Crystal; Symmetry; System; Functional; Remark; Enthalpy of formation [eV/atom]; measured
CsCl-type RbCl; -; -; PET-OMat-S+D3(BJ) (machine-learned potential); -; -2.18; RbCl (Fm-3m): formation enthalpy = -430.5 kJ/mol, or -2.231 eV/atom (298 K, thermochemical table)
LaThRu6B4; P6/mmm; -; rev-vdW-DF2; doubtful: it includes the strain energy of another functional's geometry; -0.46; -
GeSc2Te3S; Imm2; -; PBE; doubtful: it includes the strain energy of another functional's geometry; -0.85; -
tetragonal Ti₂ZrCN₂; I4mm; -; r2SCAN; -; -1.66; -
monoclinic ordered Hf₀.₅Zr₀.₅O₂; Pc; -; LDA; doubtful: it includes the strain energy of another functional's geometry; -3.99; -
monoclinic BiSbTe₃; P2/m; atomically thin sheet, 1 monolayer; SevenNet-l3i5+D3(BJ) (machine-learned potential); -; -0.11; -
monoclinic Si₇CGe₆; Cm; -; LAK; doubtful: it includes the strain energy of another functional's geometry; 0.19; -
WC-type NbN; P-6m2; -; PBE; doubtful: it includes the strain energy of another functional's geometry; -1.17; NbN (phase not stated): formation enthalpy = -1.2793 eV/atom (298 K)
monoclinic ordered Si₀.₅Sn₀.₂₅Ge₀.₂₅; Cm; -; SevenNet-l3i5 (machine-learned potential); -; 0.15; -
triclinic MgH₂MoO₅; P-1; -; PBE; -; -1.93; -
4H-SiC; -; -; LDA; doubtful: it includes the strain energy of another functional's geometry; -0.27; formation enthalpy = -66.6 kJ/mol, or -0.345 eV/atom (4H)
orthorhombic In₂GaAs₃; Imm2; -; LDA; -; -0.24; -